Simulation summary

LAK predicts that AlGa2InSb4 (R3m, no. 160) has a cell volume per atom of 32 Å³/atom. MACE-MPA-0 (machine-learned potential) gives Ni9PtFePd (P4mm, no. 99) a softest optical mode frequency at q = 0 (negative if unstable) of 89.29 cm-1. MACE-MPA-0 (machine-learned potential) gives V4AgLuO12 (P-1, no. 2) a softest optical mode frequency at q = 0 (negative if unstable) of 31.47 cm-1. DFT (PBE) predicts that Cu5AgPt2 (Cmmm, no. 65) ((010) in-plane biaxial strain of +0.75%) has a strain energy of 0.584 meV per atom and an average in-plane stress (tensile positive) of 1.018 GPa. DFT (PBE) predicts that AlInPAs (Pmm2, no. 25) ((001) in-plane biaxial strain of -3%) has a distance from arsenic to the furthest atom in its first coordination sphere of 2.610 Å and a strain along the (001) plane normal of 3.012 %. DFT (PBE) gives Ni3CoSi4 (R3, no. 146) a DOS within ~0.2 eV of E_F of 0.275 states/eV per atom. r2SCAN meta-GGA predicts that tetragonal silver indium selenide has a melting temperature of 1022 K. When it is measured, the melting point is 780 °C. PET-OMat-S (machine-learned potential) predicts that aluminum antimonide (AlSb) has a cell volume per atom of 30 Å³/atom. In the lab, it shows a volume of 28.86 Å³/atom (diffraction).